| Crystal | Symmetry | Theory | Volume [Å³/atom] | experiment |
|---|---|---|---|---|
| thorium titanium hydride (ThTi2H6) | #44 | r²SCAN | 9 | - |
| intermetallic Zr6FeZn2 | #189 | PBE | 20 | - |
| silicon pyrophosphate (SiP2O7) | #176 | PBE | 12 | SiP2O7 (P21/c): volume 11.01 Å³/atom (diffraction) |
| titanium ruthenium antimonide (Ti5RuSb3) | #193 | r²SCAN | 18 | - |
| Bi2O2(NO3)(OH) | #8 | optB86b-vdW | 13 | - |
| cesium sodium gold sulfide (CsNaAu2S2) | #8 | r²SCAN+rVV10 | 29 | - |
| dysprosium tungstate (Dy2W3O12) | #15 | r²SCAN | 13 | volume 13.48 Å³/atom (diffraction) |
| intermetallic GdMg8Ru | #123 | r²SCAN | 22 | - |